* ordered Hg$_{0.5}$Zn$_{0.5}$S (space group #156): DFT-PBEsol lattice constant a 3.946 Å, lattice constant c 6.585 Å, density 6.173 g/cm³, mean distance to the nearest neighbour 2.377 Å
* CsBiO$_{2}$ (space group #15): PBE+D3(BJ) volume 24.4 Å³/atom
* Mg$_{2}$AuAgZn$_{2}$ (space group #187): SevenNet-l3i5 (machine-learned potential) elastic constant C44 5.79 GPa, Poisson's ratio (Hill average) 0.424, longitudinal speed of sound in a polycrystal 3.248 km/s, transverse speed of sound in a polycrystal 1.177 km/s, elastic Debye temperature 152.0 K
* hcp Pd (space group #194), biaxial ε$_{∥}$ = +2%, (10$\bar{1}$0) plane: PET-OMAD-S (machine-learned potential) volume 14.8 Å³/atom; vs lab value: unstrained Pd (Fm-3m): volume 14.75 Å³/atom (diffraction)